Calculations on TiNiGe4 [F222] with DFT (LDA) yield a near-Fermi-level density of states (DOS, window half-width ≈ 0.2 eV) of 0.549 states/eV per atom.
Calculations on CH4N2Se [Pmc21] with DD-r2SCANH yield a computed bandgap of 5.54 eV.
With GAM, we obtain for CdSnTe2 [P4/mmm] an elastic constant C13 of 16.84 GPa, an elastic constant C33 of 59.34 GPa, an elastic constant C44 of 15.27 GPa, a Poisson's ratio (Hill) of 0.264, a longitudinal sound velocity vl (polycrystalline) of 3.011 km s⁻¹ and an aggregate shear-wave velocity VS of 1.705 km s⁻¹.
Calculations on Sr3Ca5Ni2S12 [R32] with r2SCANh yield a computed bandgap of 1.04 eV.
With vdW-DF, we obtain for Zr4Fe2Pt2SbAs3 [C2] (-3% (100) biaxial strain) a computed bandgap of 1.04 eV.
Calculations on CaIn2Bi2 [P6_3/mmc] with hybrid DFT (HSE06) yield a K0 of 36 GPa.
With DFT (r2SCAN), we obtain for Ru7Co [Fm-3m] a formation energy per atom of 0.19 eV atom⁻¹.
Calculations on TaRhCu2Ni2 [Imm2] with DFT (PBEsol) (remark: without LO-TO splitting) yield a highest-frequency Γ mode without LO–TO splitting of 425 cm⁻¹.
Calculations on SrMg2PbGe [I4mm] with optB88-vdW (remark: doubtful: it includes the strain energy of another functional's geometry) yield a formation energy per atom of -0.46 eV atom⁻¹.
Calculations on YCo [Cmcm] (-2% uniaxial strain along [100]) with DFT (r2SCAN) yield a lattice constant a of 4.020 Å, a length of lattice vector b of 10.32 Å, a lattice parameter c of 3.848 Å, a ρ_calc of 6.151 g cm⁻³, a mean NN distance of 2.536 Å and a distance from yttrium to the closest atom in its first coordination shell of 2.857 Å. As measured, YCo (Cmcm) has a = 4.106, b = 10.358, c = 3.906 Å (single-crystal and powder diffraction, on the paper's own axes).
With hybrid DFT (HSE06), we obtain for NaCl-type SnS (at a pressure of 1.5 GPa) a mean atomic volume of 23.7 Å³/atom. As measured, SnS (Fm-3m) at ambient pressure has a volume of 24.39 Å³/atom (diffraction).
With Stillinger-Weber (force field), we obtain for Hg3ZnSe4 [Amm2] (+1.5% (100) biaxial strain) an energy difference ΔE with respect to the unstrained lattice of 3.365 meV atom⁻¹ and an average in-plane stress (σxx + σyy)/2 (tensile > 0) of 1.339 GPa.
With PET-MAD-S 1.6 (machine-learned potential), we obtain for Ti2GeAs3 [P-4m2] a K0 of 103 GPa.
Calculations on MnCN2 [P63/mmc] (on the lattice of CoCN2) with PBEsol+DMFT yield a largest paramagnetic-state d-shell local moment at long times of 4.461 μ_B and a largest instantaneous d-shell magnetic moment of 4.522 μ_B.
With hybrid DFT (HSE06), we obtain for TaCu5 [C2/m] a mean atomic volume of 13.0 Å³/atom.
With DFT (LDA), we obtain for Pt4NiCd [P4/mmm] a computed bandgap of 0.00 eV.
With optB88-vdW, we obtain for CdSe [P6_3/mmc] a mean atomic volume of 24.2 Å³/atom. In experiments on CdSe (P63mc), the volume is 28.05 Å³/atom (diffraction).
Calculations on TiNi4 [R-3m] with BEEF-vdW yield a mean atomic volume of 12.0 Å³/atom.
Calculations on Hg4Ag [I4/m] with hybrid DFT (HSE06) (remark: doubtful: it includes the strain energy of another functional's geometry) yield a formation energy per atom of 0.06 eV atom⁻¹.
Calculations on calcite-type FeBO3 (uniaxial strain ε = +2% along [0001]) with hybrid DFT (HSE06) yield a computed direct band gap of 3.489 eV and a highest spin moment of any atom of 4.250 μ_B. Measurements on unstrained FeBO3 (R-3c) find an ordered moment of 4.7 μB (for Fe, 77 K).
Calculations on CO2 [Pbcn] (at a pressure of 4 GPa) with HSE06+D3 yield a lattice constant a of 4.467 Å, a length of lattice vector b of 5.874 Å, a lattice parameter c of 5.465 Å, a ρ_calc of 2.038 g cm⁻³, a mean NN distance of 1.160 Å and a distance from carbon to the closest atom in its first coordination shell of 1.160 Å. As measured, CO2 (cubic, Pa-3) at ambient pressure has a density of 1.56 g/cm³ (194 K).
Calculations on Yb4As2O [I4/mmm] with r2SCAN+D4 yield a photon energy at which the absorption coefficient reaches 10 μm⁻¹ of 2.393 eV, a reflectance at 589 nm of 27.26 %, a refractive index at 589 nm of 3.155, a k at 589 nm of 0.293, a refractive index at 193 nm of 1.670 and a k at 193 nm of 1.627.
Calculations on Ni4Sn3Sb [Pmm2] with DFT (r2SCAN) yield a lattice constant a of 3.946 Å, a length of lattice vector b of 5.044 Å, a lattice parameter c of 6.840 Å, a ρ_calc of 8.692 g cm⁻³ and a mean NN distance of 2.553 Å.
With r2SCAN+D3(BJ), we obtain for C5H4N2O3S2 [P-1] (at a pressure of 0.5 GPa) (remark: doubtful: the cell may not be fully relaxed) a lattice constant a of 5.734 Å, a length of lattice vector b of 7.304 Å and a lattice parameter c of 8.830 Å. As measured, C5H4N2O3S2 (P-1) has a = 5.833, b = 7.459, c = 9.197 Å (293 K, X-ray diffraction, on the paper's own axes).
Calculations on TaPCl [Cm] with vdW-DF-C09 yield a formation energy per atom of -0.77 eV atom⁻¹.
With r2SCAN+D3(BJ)-ATM, we obtain for laitakarite (Bi4Se3) [R-3m] (-1% (10-10) biaxial strain) a computed bandgap of 0.00 eV.
With MACE-MPA-0 (machine-learned potential), we obtain for SrRh2SiGe [Cm] a mean atomic volume of 19.1 Å³/atom.
Calculations on SiSe2 [Pa-3] with r2SCAN+rVV10 yield a near-Fermi-level density of states (DOS, window half-width ≈ 0.4 eV) of 0.345 states/eV per atom.
Calculations on Ni4InSn2Sb [Pmm2] with PET-OMat-S (machine-learned potential) yield a mean atomic volume of 16.7 Å³/atom.
With DD-RSH-CAM, we obtain for SnSi5N8 [Pm] (shear strain of +2.25% between the [010] and [001] directions) a median of the optical transition energies of 12.04 eV.
Calculations on K5PtAgO2 [P4/mmm] with MACE-MPA-0 (machine-learned potential) yield an elastic constant C44 of 8.21 GPa, a Poisson's ratio (Hill) of 0.245, a longitudinal sound velocity vl (polycrystalline) of 3.227 km s⁻¹, an aggregate shear-wave velocity VS of 1.876 km s⁻¹ and an elastic Debye temperature θD of 198.7 K.
Calculations on Ba3Mg4Zn2Sb6 [P31m] (-2.4% uniaxial strain along [11-20], other dimensions held) with DFT (r2SCAN) yield an orientationally averaged effective hole mass (harmonic average) of 0.219 m0, an energy difference ΔE with respect to the unstrained lattice of 4.756 meV atom⁻¹ and a σ (uniaxial, tension positive) of -2.014 GPa.